Calculated properties

| Formula | Functional | Coefficient of linear thermal expansion parallel to c at 300 K from DFT with the r2SCAN functional [×10⁻⁶ K⁻¹] | experiment |
|---|---|---|---|
| hafnon (hafnium silicate) | r2SCAN, quasi-harmonic to first order | 4.3 | linear thermal expansion coefficient 6.1 10⁻⁶/K (along c, 298 to 1073 K, high-temperature XRD) |